When monoclinic Ba2P7Br [P21/m] (temperature: 300) is calculated with Boltzmann equation in PET-OMAD, on a structure that the potential relaxed and DFT didn't, the share of the lattice thermal conductivity that is tunnelling between modes at 300 K by the Boltzmann equation in a learned potential is 12 %, the share of the heat-carrying phonons' scattering that is by four-phonon collisions at 300 K by the Boltzmann equation in a learned potential is 15 % and the free path beyond which half of the heat is carried at 300 K by the Boltzmann equation in a learned potential is 13.2 nm. When orthorhombic HfTaN3 [Pmm2] is calculated with HSE06, the calculated band gap is 0.00 eV. When YPO4 (I41/amd) is measured, the band gap is 8.1 eV. When orthorhombic yttrium phosphate (YPO4) [Cmcm] is calculated with HSE06, the calculated band gap is 6.44 eV. We ran r2SCAN+rVV10 on rhombohedral KNaTl2Cl6 [R3] and found that its net magnetic moment is 0.00 μB per atom. When Li2BiSe2Br [P-3m1] is calculated with r2SCAN, the formation energy is -1.12 eV per atom. When cubic ScTiCo6 [Fm-3m] is calculated with r2SCAN, the net magnetic moment is 0.83 μB per atom. We ran r2SCAN on cubic NaHg [Pm-3m] and found that its density is 7.47 g/cm³, its energy above competing phases is 14 meV/atom, its cohesive energy is 1.02 eV/atom and its states at Fermi level is 0.42 per eV per atom. We ran a learned potential, Reuss's bound at 300 K, on a structure that the potential relaxed and DFT didn't on tetragonal Sm2ZnGe2 [P4/mbm] and found that its Reuss bulk modulus at 300 K by a learned potential is 69.2 GPa. We ran r2SCAN on hexagonal IrPt2B3 [P63/mmc] and found that its volume is 10.8 Å³ per atom. We ran r2SCAN on KTaP2O6(P2O7) [P212121] (remark: without LO-TO splitting) and found that its highest zone-center phonon frequency is 1349 cm⁻¹. We ran r2SCAN+rVV10 on orthorhombic K2AgAs [Cmcm] and found that its lowest optical vibration at Γ is 67 cm⁻¹ and its highest vibration at Γ, with the longitudinal shift is 241 cm⁻¹. Measurements on AgGaTe2 (I-42d) find a refractive index of 3 (infrared refractive index) and a size of the birefringence of 0.017 (at 15000 nm). When tetragonal silver gallium telluride (AgGaTe2) [I-42d] (gap: HSE06, wavelength: 589, thickness: 500) is calculated with an independent-particle absorption spectrum (r2SCAN+rVV10, shifted to HSE06's gap), the calculated height of the onset of absorption above the band gap is 0.16 eV, the spread of the onset of absorption between polarisations is 0.17 eV, the absorption coefficient at 589 nm is 7.58 per μm, the limiting solar efficiency of a film 500 nm thick is 29.1 %, the refractive index at 589 nm is 3.72 and the birefringence at 589 nm is 0.004.